Computed values

[GGA-PBEsol] tetragonal C2Y, at 12 GPa: volume per atom = 12.4 Å³ per atom [lab value: C2Y (I4/mmm) at ambient pressure: volume 13.95 Å³/atom (diffraction)]
[r²SCAN] Ga6La (Pm-3m): volume per atom = 28.1 Å³ per atom
[MACE-MPA-0 (machine-learned potential)] CoMoSi4 (P4/mmm): volume per atom = 12.5 Å³ per atom
[GGA-PBEsol] β-F2Pb: volume per atom = 17.1 Å³ per atom [lab value: volume 17.38 Å³/atom (diffraction)]